rutile NiF2 by DFT-r2SCAN -> Ni spin magnetic moment ms 1.70 Bohr magnetons; vs expt.: ordered moment 2 μB (rutile, for Ni)
CdCl2-type NiCl2 by r2SCAN+rVV10 -> Ni spin magnetic moment ms 1.59 Bohr magnetons; vs expt.: ordered moment 2.11 μB (for Ni)
NiPS3 [C2/m, No. 12] by r2SCAN0 -> Ni spin magnetic moment ms 1.65 Bohr magnetons; vs expt.: ordered moment 1.05 μB (for Ni, by neutron diffraction)
LiNiPO4 [Pnma] by vdW-DF3-opt2 -> Ni spin magnetic moment ms 1.53 Bohr magnetons; vs expt.: ordered moment 2.2 μB (olivine, for Ni)
LaNiO2 [P4/mmm, No. 123] by PBE0 -> Ni spin magnetic moment ms 1.01 Bohr magnetons
kagome-staircase Ni3V2O8 by DFT-PBEsol -> Ni spin magnetic moment ms 1.42 Bohr magnetons; vs expt.: ordered moment 2.4 μB (single crystal, for Ni, 0.1 K, single-crystal neutron diffraction)
Heusler Ni2HfAl [Fm-3m, No. 225] by HSEsol -> Ni spin magnetic moment ms 0.25 Bohr magnetons
pyrite-type NiS2 [Pa-3, No. 205] by optB88-vdW -> Ni spin magnetic moment ms 0.64 Bohr magnetons; vs expt.: ordered moment 1.17 μB (for Ni, 4.2 K, neutron powder diffraction)